We ran phonons alone in PBEsol, with the spins held in order, at 300 K on Co2MnGe [Fm-3m] and found that its phonon-limited electrical resistivity at 300 K is 11.04 uOhm cm and its phonon-limited electron mean free path at 300 K is 12.7 nm. Experiment gives it a resistivity of 48 μΩ cm (L21 Heusler, 295 K, four-point contact).